Calculated properties

Calculations on rock-salt scandium antimonide with DFT-PBEsol yield a V/N of 24.5 Å³ per atom. As measured, it has a volume of 25.14 Å³/atom (diffraction).
Calculations on rhombohedral BeZnSe$_2$ in R3m (+1.5% biaxial strain in the (0001) plane) with PET-MAD-S 1.6 (machine-learned potential) yield a V/N of 20.4 Å³ per atom.
Calculations on tetragonal VTaNbC$_3$ in I4mm with MACE-MPA-0 (machine-learned potential) (remark: without LO-TO splitting) yield a highest-frequency Γ mode without LO–TO splitting of 706 cm^-1.
Calculations on IrO2 in P42/mnm with DFT (r2SCAN) yield a density of electronic states g(E) within roughly 0.2 eV on either side of the Fermi level of 0.472 states/eV per atom.